rhombohedral CoAl₃O₆ in R3 was studied in DFT-r2SCAN, where its net magnetization equals 0.0 μ_B/atom.
monoclinic Co₂FeSe₄ in C2/m was studied in DFT-r2SCAN, where its net magnetization equals 0.0 μ_B/atom.
Within DFT-r2SCAN, orthorhombic Mo₂IrB₂ in Pnnm is found to have a net magnetization of 0.0 μ_B/atom.
tetragonal CaLa₂Te₄ in I4̄2d was studied in r2SCAN+rVV10, where its net magnetization equals 0.0 μ_B/atom.
Cr3Si-type Nb₃Sb was studied in DFT-r2SCAN, where its net magnetization equals 0.0 μ_B/atom.
Within DFT-PBEsol, hexagonal HfRuGa in P6̄2m is found to have a net magnetization of 0.0 μ_B/atom.
Within DFT-r2SCAN, tetragonal Rh₈Sn in I4/mmm (remark: the magnetic order is undecided) is found to have a net magnetization of 0.2 μ_B/atom.
orthorhombic RbAu₂AsS₄ in I222 was studied in r2SCAN+rVV10, where its net magnetization equals 0.0 μ_B/atom.
orthorhombic perovskite neodymium scandium oxide was studied in PBE0 (remark: 4f moments left out), where its net magnetization equals 0.0 μ_B/atom.
monoclinic strontium hexahydroxocuprate(II) in P2₁/c was studied in r2SCAN+U (remark: the magnetic order is undecided), where its net magnetization equals 0.0 μ_B/atom.
Ca2BiO2(AsO4) in Cmc21 was studied in r2SCAN+rVV10, where its net magnetization equals 0.0 μ_B/atom.
Within DFT-r2SCAN, monoclinic LaAc₄Pt₄ in C2/m is found to have a net magnetization of 0.0 μ_B/atom.
Within r2SCAN+rVV10, tetragonal Li₂MgF₄ in P4₁22 is found to have a net magnetization of 0.0 μ_B/atom.
Sc2TeSe2 in Immm was studied in DFT-HSE06, where its net magnetization equals 0.0 μ_B/atom.
Zr4ON3 in Pm-3m was studied in optB86b-vdW, where its net magnetization equals 0.0 μ_B/atom.
Within DFT-r2SCAN, cubic Co₂ZrAl in Fm3̄m is found to have a net magnetization of 0.0 μ_B/atom. Experiment gives Co2ZrAl (Fm-3m) a saturation moment per atom of 0.15 μB (L2_1).
Within DFT-r2SCAN, orthorhombic ScZr₂Ni in Cmcm is found to have a net magnetization of 0.0 μ_B/atom.
Within r2SCAN+rVV10, monoclinic ZrSeS₂ in P2₁/m is found to have a net magnetization of 0.0 μ_B/atom.
BaSrFe4O8 in P-31m was studied in r2SCAN+U, where its net magnetization equals 0.0 μ_B/atom.
Within r2SCAN+rVV10, orthorhombic In₄S₃ in Pnnm is found to have a net magnetization of 0.0 μ_B/atom.
tetragonal ZnGaSnSb₃ in I4̄2d was studied in DFT-r2SCAN, where its net magnetization equals 0.0 μ_B/atom.
Within DFT-r2SCAN, Ca2IrPdP2 in Pmc21 is found to have a net magnetization of 0.0 μ_B/atom.
Within optB88-vdW, rhombohedral K₂SrAu₄ in R3̄m is found to have a net magnetization of 0.0 μ_B/atom.
Within DFT-r2SCAN, Fe2MnSi in Fm-3m is found to have a net magnetization of 0.0 μ_B/atom. As measured, Fe2MnSi (Fm-3m) has a saturation moment per atom of 0.575 μB (saturation magnetization).
tetragonal Ag₄Au₄Sn in I4/mmm was studied in r2SCAN+rVV10, where its net magnetization equals 0.0 μ_B/atom.
Within DFT-r2SCAN, tetragonal Sc₂Ag₃ in I4/mmm is found to have a net magnetization of 0.0 μ_B/atom.
orthorhombic ScTe₅ in Cmcm was studied in r2SCAN+D4, where its net magnetization equals 0.0 μ_B/atom.
CdZn2O3 in Cmc21 was studied in DFT-r2SCAN, where its net magnetization equals 0.0 μ_B/atom.
rhombohedral MgIrF₆ in R3̄ was studied in DFT-r2SCAN (remark: the magnetic order is undecided), where its net magnetization equals 0.1 μ_B/atom.
tetragonal ordered MgSe₀.₅S₀.₅ in P4̄m2 was studied in DFT-HSE06, where its net magnetization equals 0.0 μ_B/atom.
Rb2BaO2 in P21/c was studied in r2SCAN+rVV10, where its net magnetization equals 0.0 μ_B/atom.
orthorhombic BaCr₂O₄ in Pmmn was studied in r2SCAN+U, where its net magnetization equals 0.0 μ_B/atom.